{"compound": "stibnite-type Bi2S3", "system": "at 4 GPa", "expt.": "Bi2S3 (Pnma) at ambient pressure: volume = 24.91 Å³/atom (diffraction)", "method": "r2SCAN+D3(BJ)", "mean atomic volume [A^3/atom]": 23}
{"compound": "BaSr2Lu2O6", "space_group": "I4/mmm", "method": "r2SCAN+D3(BJ)-ATM", "hole conductivity effective mass (directional harmonic mean) [m_e]": 1.747}